First-principles data

According to PBE, HfTiO₄ (hafnium titanate) [Pmn2₁] has an atomic volume of 12 Å³/atom.
At the r2SCAN level, α-elemental bismuth (-1.5% (0001) biaxial strain) shows an atomic volume of 37 Å³/atom. Measurements on unstrained Bi (R-3m) find a volume of 35.39 Å³/atom (diffraction).